Simulation summary

formula	space group	case	theory	remark	result	measured
lanthanum scandium phosphide (LaScP2)	R-3m	-	WC	-	cell volume per atom 22.2 Å3/atom	-
YMn3Ni2 intermetallic	P6/mmm	-	PET-OMat-S (machine-learned potential)	not the ground state	cell volume per atom 14.5 Å3/atom	-
hcp copper	-	under biaxial strain of +3% in the (0001) plane	sX-LDA	-	calculated E_gap 0.00 eV	unstrained Cu (Fm-3m): band gap = 0 eV (a metal, no gap)
Ti3Cu4	I4/mmm	-2.4% biaxial strain in the (001) plane	OFR2	-	magnetic moment per atom 0.07 μB/atom	-
Pb4Zn2Se3Te3	C2/m	at 1.5 GPa	SevenNet-0 (machine-learned potential)	-	cell volume per atom 28.2 Å3/atom	-
SiGe3	P3m1	under biaxial strain of +1.5% in the (0001) plane	HSEsol	-	calculated Eg (direct) 0.547 eV	-
Ag6Cu intermetallic	R-3	-	EAM (force field)	-	C44 29.03 GPa; Poisson's ratio (Voigt–Reuss–Hill average) 0.364; longitudinal wave velocity of the polycrystalline aggregate 3.934 km/s; polycrystalline shear wave velocity 1.817 km/s; Debye temperature from elastic wave velocities 239.4 K	-
tetragonal ZnV2O4	-	pressure: 6 GPa	GGA-PBEsol	-	density of states within about 0.4 eV of the Fermi energy 0.595 states/eV per atom; maximum local spin moment 1.498 μ_B	ZnV2O4 (I41/amd) at ambient pressure: ordered moment = 0.65 μB (for V, 1.8 K, neutron powder diffraction)
tungsten molybdenum selenide (WMoSe4)	Cmm2	-	rev-vdW-DF2	-	cell volume per atom 20.9 Å3/atom	-
carbon dioxide	Pbcn	under biaxial strain of -1.5% in the (100) plane	r²SCAN+D3(BJ)	-	me* 0.71 m_0	-
MnN2Se2	P-3m1	under biaxial strain of +1.5% in the (0001) plane	rev-vdW-DF2	-	magnetic moment per atom 0.55 μB/atom	-
CaPtS3	P63/mmc	-	SCAN	-	calculated Eg (direct) 1.021 eV	-
Ba4In intermetallic	I4/m	-	PET-OMAD-S (machine-learned potential)	-	K0 10 GPa	-
TiMo2TaSi4	Pmm2	-	SevenNet-0 (machine-learned potential)	-	Hill shear modulus 52.61 GPa; Hill-averaged Young's modulus 146.3 GPa; Poisson's ratio (Voigt–Reuss–Hill average) 0.391; longitudinal wave velocity of the polycrystalline aggregate 6.391 km/s; polycrystalline shear wave velocity 2.709 km/s; Debye temperature from elastic wave velocities 366.2 K	-
Pd2Pt7AuAg intermetallic	Cm	under biaxial strain of +0.5% in the (010) plane	EAM (force field)	-	cell volume per atom 15.1 Å3/atom	-
C10H14O4Pt	P-1	-	rVV10	-	softest optical mode frequency at q = 0 (negative if unstable) 60.62 cm^-1	-